[DFT-PBEsol] DyNiSb (space group F-43m): net magnetic moment μ = 1.65 μB per atom
[DFT-PBEsol] monoclinic Li2Mn2CoO8 (space group C2/m, No. 12), -2% biaxial strain in the (001) plane (remark: doubtful): net magnetic moment μ = 0.23 μB per atom
[DFT (r2SCAN)] CrSb2 (space group Fdd2), -1.5% biaxial strain in the (010) plane: net magnetic moment μ = 0.00 μB per atom; vs observed: unstrained CrSb2 (I4/mcm): saturation moment per atom 0.4 μB (saturation moment)
[DFT (r2SCAN)] V2Se3Te, sheet, -2.4% biaxial strain in its plane: net magnetic moment μ = 0.33 μB per atom
[vdW-DF2] monoclinic chromium(II,III) fluoride (space group C2/c, No. 15), spins alternating (001) planes: net magnetic moment μ = 0.00 μB per atom
[DFT-PBEsol] tetragonal DyCeFe2Si2 (space group P4mm, No. 99), -1% biaxial strain in the (001) plane: net magnetic moment μ = 0.80 μB per atom
[DFT-PBEsol] tetragonal MnFe2Pd2Ni7 (space group P4mm, No. 99), -1% biaxial strain in the (001) plane: net magnetic moment μ = 1.18 μB per atom
[DFT-PBE] hexagonal MnRuAs (space group P-62m, No. 189): net magnetic moment μ = 1.31 μB per atom; vs observed: net moment 1.32 μB/atom (from the saturation magnetisation)
[revTPSS] TiNbCo6 (space group P-6m2), +2.25% shear strain between [0001] and [1-100]: net magnetic moment μ = 0.00 μB per atom
[PBE+U] orthorhombic Eu2Ni3Al5 (space group Ibam, No. 72): net magnetic moment μ = 0.00 μB per atom
[PW91] orthorhombic WMnO4 (space group Cmmm, No. 65): net magnetic moment μ = 0.70 μB per atom
[DFT-PBE] rhombohedral nickel gallate (space group R3m, No. 160): net magnetic moment μ = 0.00 μB per atom
[DFT (LDA)] Cd2MnS2Se (space group P3m1), on the lattice of Cd2ZnS2Se: net magnetic moment μ = 0.83 μB per atom
[DFT-PBE] tetragonal La2ZnMo3O10 (space group I-4m2, No. 119): net magnetic moment μ = 0.09 μB per atom
[HSE03] monoclinic Na2VAlO4 (space group C2/m, No. 12), spins alternating (001) planes: net magnetic moment μ = 0.00 μB per atom
[DFT-PBE] triclinic CuMnO2 (space group P-1, No. 2), -1.5% uniaxial strain along [001]: net magnetic moment μ = 0.00 μB per atom